DFT results

| Compound | Symmetry | Case | Method | Calculated minimum direct energy gap [eV] | measured |
|---|---|---|---|---|---|
| Mg3Sb2 | P-3m1 | -3% biaxial strain in the (0001) plane | LAK | 1.811 | - |
| GaAlN2 | P3m1 | +2% biaxial strain in the (11-20) plane, other dimensions held | PBEsol+D3 | 2.511 | - |
| B1 sodium bromide | - | under 6 GPa pressure | GW (G0W0@PBE) | 7.230 | NaBr (NaCl structure, Fm-3m) at ambient pressure: band gap = 7.5 eV (approximate value) |
| wurtzite boron phosphide | - | under 2 GPa pressure | r²SCAN | 2.942 | BP (F-43m): smallest direct gap = 4.25 eV (film, photo- and electroreflectance) |
| rock-salt barium sulfide | Fm3̄m, cubic | under 6 GPa pressure | PBE | 2.078 | BaS (NaCl type, Fm-3m) at ambient pressure: smallest direct gap = 3.94 eV (single crystal, 2 K, direct gap at X point) |
| rhombohedral germanium telluride | - | -2% isotropic strain within the (0001) plane | revPBE | 0.781 | - |
| half-Heusler HfPtGe | F4̄3m, cubic | -1% isotropic strain within the (110) plane | HSE06@PBE | 2.002 | - |
| cubic aluminum antimonide | F4̄3m, cubic | - | GW (G0W0@PBE) | 2.283 | smallest direct gap = 2.3 eV (zincblende, 0 K, at zone centre) |
| trigonal lanthanum(III) selenide | P3̄m1, trigonal | - | PBE0@PBE | 3.296 | La2Se3 (I-43d): band gap = 2.3 eV |
| HfSiC2 | P3m1 | at 2 GPa | HSE06@PBE | 2.101 | - |
| sphalerite-type cadmium telluride | - | -2.4% isotropic strain within the (001) plane | r²SCAN | 1.152 | CdTe (F-43m): band gap = 1.4 eV (p-type electrode) |
| tetragonal beryllium oxide | P4₂/mnm, tetragonal | - | PBE | 7.205 | BeO (P63mc): band gap = 10.6 eV |